rev-vdW-DF2 predicts that GeO2Zn in P4/nmm has an electron effective mass of 0.51 electron masses.
LDA (VWN) predicts that hexagonal gadolinium oxide in P-3m1 has a magnetic moment of 2.8 μB per atom.
PBE+D3(BJ) gives orthorhombic vanadium pentoxide in Pmmn (at 1 GPa) a change in volume of -2.191 %.
GFN1-xTB (tight binding) predicts that B3GaP4 in Cm has an elastic Debye temperature of 676.4 K.
r²SCAN+D3(BJ) predicts that Ga3InSSe3 in P3m1 (at 6 GPa) has an electron effective mass of 0.56 electron masses.
GGA-PBE gives Pd2Si in P63/mmc a volume of 14 Å³ per atom. Experimentally, Pd2Si (P-62m) has a volume of 13.94 Å³/atom (diffraction).
GGA-PBEsol predicts that cubic zirconia in Fm-3m (at 12 GPa) has a lattice constant a of 4.995 Å, a density of 6.567 g/cm³, a mean distance to the nearest neighbour of 2.163 Å, a shortest distance from Zr to its first shell of neighbours of 2.163 Å, a longest distance from Zr to its first shell of neighbours of 2.163 Å and a change in volume of -4.215 %. As measured, ZrO2 (cubic, Fm-3m) at ambient pressure has a density of 5.89 g/cm³ (single crystal, synthetic gem cubic zirconia). As measured, ZrO2 (fluorite, Fm-3m) at ambient pressure has a = 5.08 Å.
GGA-PBEsol gives cubic perovskite lanthanum cobaltite (remark: doubtful) a magnetic moment of 0.3 μB per atom. In experiments on LaCoO3 (perovskite, pseudocubic), the saturation moment per atom is 0.7 μB (10 K, per Co, at 25 kOe in plane; epitaxial film, tensile-strained on SrTiO3/Si(100), SQUID magnetometry).